In experiments on PdTe2 (P-3m1) at ambient pressure, the volume is 23.90 Å³/atom (113 K, diffraction).
Q: What does SCAN give for palladium ditelluride (PdTe2) (P-3m1, no. 164) (at 2 GPa)?
A: The volume is 23.3 Å³/atom.

In the lab, SiC (P63mc) at ambient pressure shows a volume of 10.34 Å³/atom (diffraction).
Q: What does optB88-vdW give for 2H-carborundum (P63mc, no. 186) (at 20 GPa)?
A: The volume is 9.7 Å³/atom.

Experimentally, Ti (P63/mmc) has a volume of 17.64 Å³/atom (diffraction).
Task: estimate the r²SCAN result for α-titanium (P63/mmc, no. 194).
Answer: volume 17.3 Å³/atom

Measurements on LaS (Fm-3m) find a volume of 24.24 Å³/atom (diffraction).
Task: estimate the r²SCAN result for rock-salt lanthanum monosulphide.
Answer: volume 25.5 Å³/atom